{"compound": "Ti3Zr3VBi2", "space_group": "P-62m", "method": "SOGGA", "volume [Å^3/atom]": 20.0}
{"compound": "tetragonal MgC4O4", "space_group": "I41/amd, No. 141", "method": "GGA-PBEsol", "computed VBM–CBM gap [eV]": 3.50}
{"compound": "trigonal PbNi2Br6", "space_group": "P-31m, No. 162", "method": "rVV10", "volume [Å^3/atom]": 28.2}
{"compound": "orthorhombic BaCd3O4", "space_group": "Cmmm, No. 65", "system": "same cell size and shape as BaSr3O4", "method": "HSE", "remark": "doubtful", "computed smallest valence-to-conduction band gap at the same k-point [eV]": 0.646}
{"compound": "orthorhombic CTe2", "space_group": "Pbcn, No. 60", "system": "under biaxial strain of +2.4% in the (001) plane, other dimensions fixed", "method": "HSE06+D3", "mean nearest-neighbour distance [Å]": 1.896, "min. Te–1NN distance [Å]": 1.896, "longest Te–X distance (X = first-shell neighbor) [Å]": 1.896}
{"compound": "SrCaIrRh3", "space_group": "R3m", "system": "+3% biaxial strain in the (11-20) plane, other dimensions held", "method": "vdW-DF", "DOS near EF (about ±0.2 eV) [states/eV per atom]": 1.125}
{"compound": "monoclinic ZrTi2PtSi4", "space_group": "Pm, No. 6", "system": "(001) biaxial strain, ε = +0.8%", "method": "r²SCAN", "volume [Å^3/atom]": 16.2}
{"compound": "NbSe2", "space_group": "P63/mmc", "system": "-1% biaxial strain in the (0001) plane", "method": "rev-vdW-DF2", "volume [Å^3/atom]": 21.2, "experiment": "unstrained NbSe2 (P-6m2): volume 22.24 Å³/atom (diffraction)"}
{"compound": "hexagonal Hf3RhFe2Al3", "space_group": "P-62m, No. 189", "method": "r²SCAN", "C33 [GPa]": 184.2, "C44 [GPa]": 96.93, "Hill-averaged Poisson ratio": 0.336, "longitudinal sound velocity vl (polycrystalline) [km s⁻¹]": 4.981, "S-wave velocity of the polycrystalline material [km s⁻¹]": 2.476, "θD from elastic constants [K]": 330.0}
{"compound": "trigonal CaMgTeSO8", "space_group": "P3m1, No. 156", "method": "PET-OMat-S (machine-learned potential)", "volume [Å^3/atom]": 14.6}
{"compound": "monoclinic K2YBiS4", "space_group": "P2/m, No. 10", "method": "vdW-DF3-opt2", "formation energy [eV/atom]": -1.52}
{"compound": "cubic Rb2UBr6", "space_group": "Fm-3m, No. 225", "system": "under biaxial strain of +4.5% in the (001) plane, other dimensions fixed", "method": "HSE", "maximum local spin moment [Bohr magnetons]": 1.950}
{"compound": "scheelite-type HfGeO4", "system": "shear strain of +2.25% between the [110] and [001] directions", "method": "GGA-PBEsol", "E_strained − E_unstrained [meV per atom]": 1.275, "shear stress [GPa]": 1.753}
{"compound": "cubic In4SnSe4", "space_group": "Pa-3, No. 205", "method": "HSE", "formation energy [eV/atom]": -0.57}
{"compound": "rhombohedral ordered Hg0.5Cd0.5S0.5Te0.5", "space_group": "R3m, No. 160", "system": "(0001) biaxial strain, ε = -2%", "method": "GGA-PBEsol", "min. optical phonon freq. at Γ (imag. as negative) [cm^-1]": 23.05}
{"compound": "hexagonal Au2SnBi", "space_group": "P-6m2, No. 187", "method": "PET-OMat-S (machine-learned potential)", "G_Hill [GPa]": 10.65, "aggregate Young's modulus Y (VRH) [GPa]": 30.31, "ΔE relative to Cm [meV per atom]": 11.52, "Hill-averaged Poisson ratio": 0.422, "longitudinal sound velocity vl (polycrystalline) [km s⁻¹]": 2.586, "S-wave velocity of the polycrystalline material [km s⁻¹]": 0.948}
{"compound": "HfSn2SSe5", "space_group": "P3m1", "system": "-1.5% uniaxial strain along [1-100]", "method": "vdW-DF", "computed VBM–CBM gap [eV]": 0.64}
{"compound": "hexagonal Ni6ZnIn", "space_group": "P-6m2, No. 187", "method": "PET-OMat-S (machine-learned potential)", "min. optical phonon freq. at Γ (imag. as negative) [cm^-1]": 92.35}
{"compound": "cubic Y2Ir6B", "space_group": "Fm-3m, No. 225", "method": "DFT-LDA", "DOS near EF (about ±0.2 eV) [states/eV per atom]": 0.463}
{"compound": "hexagonal Co6TaSi4", "space_group": "P-6m2, No. 187", "method": "BEEF-vdW", "remark": "doubtful: it includes the strain energy of another functional's geometry", "formation energy [eV/atom]": -0.45}
{"compound": "Mn2CoGe", "space_group": "F-43m", "system": "at 12 GPa", "method": "DFT-LDA", "magnetic moment [Bohr magnetons per atom]": 0.74, "experiment": "Mn2CoGe (F-43m) at ambient pressure: saturation moment per atom 0.7475 μB (polycrystal, 5 K, SQUID)"}
{"compound": "orthorhombic Ti3MoCo2Si3", "space_group": "Amm2, No. 38", "method": "r²SCAN", "lattice parameter a [Å]": 3.446, "unit cell dimension b [Å]": 10.77, "c [Å]": 6.540, "ρ [g/cm3]": 6.046, "mean nearest-neighbour distance [Å]": 2.410, "min. Co–1NN distance [Å]": 2.278}
{"compound": "Co2PdSiO4", "space_group": "Fmm2", "system": "-3% biaxial strain in the (001) plane", "method": "LDA+U", "maximum local spin moment [Bohr magnetons]": 2.584}
{"compound": "monoclinic Ta7W", "space_group": "C2/m, No. 12", "method": "PET-OMat-S (machine-learned potential)", "volume [Å^3/atom]": 18.0}
{"compound": "monoclinic MgHfNbC", "space_group": "P2/m, No. 10", "method": "HSE", "computed VBM–CBM gap [eV]": 0.00}
{"compound": "rhombohedral Mg3Pt2In2", "space_group": "R-3m, No. 166", "method": "r2SCAN+rVV10", "DOS near EF (about ±0.2 eV) [states/eV per atom]": 0.277}
{"compound": "tetragonal Ba2CaNAs", "space_group": "P4/mmm, No. 123", "method": "GGA-PBEsol", "formation energy [eV/atom]": -0.86}
{"compound": "triclinic Ag3AuSe6", "space_group": "P-1, No. 2", "method": "GGA-PBEsol", "remark": "doubtful", "formation energy [eV/atom]": 0.01}
{"compound": "rhombohedral ordered AsGaS1.5Te1.5", "space_group": "R3m, No. 160", "method": "DFT-LDA", "remark": "doubtful: the average over energy may be far from the value at the Fermi level itself, and can even change the other way", "DOS near EF (about ±0.2 eV) [states/eV per atom]": 0.156}
{"compound": "tetragonal ordered NbW0.2Mo0.8", "space_group": "P4/mmm, No. 123", "method": "GGA-PBEsol", "volume [Å^3/atom]": 16.3}
{"compound": "rhombohedral Nb7Ir", "space_group": "R-3m, No. 166", "method": "SevenNet-l3i5 (machine-learned potential)", "formation energy [eV/atom]": -0.15}
{"compound": "tetragonal CoAu5", "space_group": "P4/mmm, No. 123", "method": "DFT-LDA", "volume [Å^3/atom]": 15.8}